According to HSE06 hybrid DFT, NdCo2P2 (space group I4/mmm) has a net spin moment of 1.0 μB/atom.
At the r2SCAN meta-GGA level, the BaAgCrTe₃(010) surface (space group P2₁/m) (8.5 Å slab) shows a net spin moment of 0.5 μB/atom.
According to HSE06 hybrid DFT, the Ni₄Zn(110) surface (space group I4/m) (3.9 Å slab) (remark: doubtful: the cells may be in different spin or electronic states, so their differences needn't come from the stated change) has a net spin moment of 0.7 μB/atom.
According to GGA-PBEsol, the Fe₈Ga(110) surface (space group I4/mmm) (6.0 Å slab) has a net spin moment of 2.1 μB/atom.
According to PBEsol+SOC, the CeTiGe(100) surface (space group I4/mmm) (4.0 Å slab) has a net spin moment of 0.6 μB/atom.
According to HSE06 hybrid DFT, the KFeMo₂O₈(101̄0) surface (space group P3̄m1) (9.8 Å slab) (remark: doubtful: two programs disagree under PBEsol) has a net spin moment of 0.4 μB/atom.
According to HSE06 hybrid DFT, the LaFeSn₃(100) surface (space group I4mm) (9.3 Å slab) has a net spin moment of 0.5 μB/atom.
According to GGA-PBEsol, the TiVO₄(100) surface (space group Pmma) (3.8 Å slab) has a net spin moment of 0.1 μB/atom.
At the r2SCAN meta-GGA level, Ru4CoAu4 (space group I4/mmm) (remark: doubtful: the run may have ended in a false, metastable or unconverged electronic or spin state) shows a net spin moment of 0.4 μB/atom.
At the r2SCAN meta-GGA level, PdNi₃ (space group R3̄m) shows a net spin moment of 0.6 μB/atom. As measured, Ni0.75Pd0.25 (alloy, Fm-3m) has a saturation moment per atom of 0.59 μB.
At the r2SCAN meta-GGA level, the FrRuF₆(112̄0) surface (space group R3̄m) (8.1 Å slab) shows a net spin moment of 0.4 μB/atom.
According to PBEsol+SOC, the (010) surface of Gd2B3C2 (space group Cmmm) (13.6 Å film) has a net spin moment of 2.0 μB/atom.
According to rVV10, CuS₂C₂O₆F₆ (space group P1̄) has a net spin moment of 0.1 μB/atom.
At the r2SCAN meta-GGA level, the Rb₂RhCo₂S₄(110) surface (space group Fmmm) (9.8 Å slab) shows a net spin moment of 0.4 μB/atom.
At the GGA-PBEsol level, the Fe₂Pt₃Ni(110) surface (space group P4/mmm) (7.6 Å slab) shows a net spin moment of 1.3 μB/atom.
According to r2SCAN meta-GGA, the dicobalt germanide(100) surface (space group Pnma) (7.4 Å slab) has a net spin moment of 0.9 μB/atom.
At the GGA-PBEsol level, the Ca₃MnGa₃Ge₂(101̄0) surface (space group P6̄2m) (6.0 Å slab) shows a net spin moment of 0.4 μB/atom.
At the sX-LDA level, MgNiN (space group P4/mmm) (remark: doubtful) shows a net spin moment of 0.3 μB/atom.
At the GGA-PBEsol level, the TaNb₄Mn₅(110) surface (space group P4/mmm) (8.6 Å slab) shows a net spin moment of 0.3 μB/atom.
According to SOGGA, a (100) film of ScMnSi (about 8 Å thick (on the ordered crystal's own axes), with Fe for the outermost Mn) has a net spin moment of 0.6 μB/atom.
According to r2SCAN meta-GGA, the (10-10) surface of Y3MnAl3Si2 (space group P-62m) (17.7 Å film) (remark: not the ground state) has a net spin moment of 0.3 μB/atom.
According to HSE12, Heusler Rh₂NiSn has a net spin moment of 0.4 μB/atom. Measurements on Rh2NiSn (Fm-3m) find a saturation moment per atom of 0.15 μB (L2_1 Heusler, 4.2 K, in 66 kOe field).
At the GGA-PBEsol level, the Pd₂NiAu(110) surface (space group P4/mmm) (5.9 Å slab) shows a net spin moment of 0.4 μB/atom.
At the r2SCAN meta-GGA level, inverse Heusler Fe₂CoAl shows a net spin moment of 1.5 μB/atom.
At the HSE06 hybrid DFT level, SmRhO₃ (space group Pnma) shows a net spin moment of 1.0 μB/atom.
At the HSE06 hybrid DFT level, MnPdGa2 (space group P4/mmm) shows a net spin moment of 0.8 μB/atom.
At the GGA-PBEsol level, the Fe₄ZnGa(010) surface (space group C2/m) (4.0 Å slab) shows a net spin moment of 1.6 μB/atom.
At the GGA-PBEsol level, SmNi₂B₂C (space group I4/mmm) shows a net spin moment of 0.9 μB/atom.
According to mBJ, Ca₃NiMnO₆ (space group R3̄c) (remark: not the ground state) has a net spin moment of 0.5 μB/atom.
According to GGA-PBEsol, RhNi2Pt2 (space group C2/m) has a net spin moment of 0.4 μB/atom.
At the GGA-PBEsol level, a (10-10) film of CrPdP (thickness ≈ 11 Å) shows a net spin moment of 1.0 μB/atom.
According to GGA-PBEsol, the NiAgCu₂(112̄0) surface (space group R3m) (5.2 Å slab) has a net spin moment of 0.1 μB/atom.